Simulation summary

ZrHfO4 (space group P21/m) by DFT-PBE (remark: doubtful: it includes the strain energy of another functional's geometry) → E_f -3.40 eV per atom
WNbS4 (space group Pm) by PW91 (remark: doubtful: it includes the strain energy of another functional's geometry) → E_f -0.95 eV per atom
Sn3GeSe8 (space group P-3m1), atomically thin sheet, 1-layer by r2SCAN+rVV10 (remark: doubtful: it includes the strain energy of another functional's geometry) → E_f -0.30 eV per atom
NiK2F6 (space group Fm-3m) by DFT (LDA) → E_f -2.41 eV per atom [experimental value: formation enthalpy -1963 kJ/mol (at 298 K, by solution calorimetry)]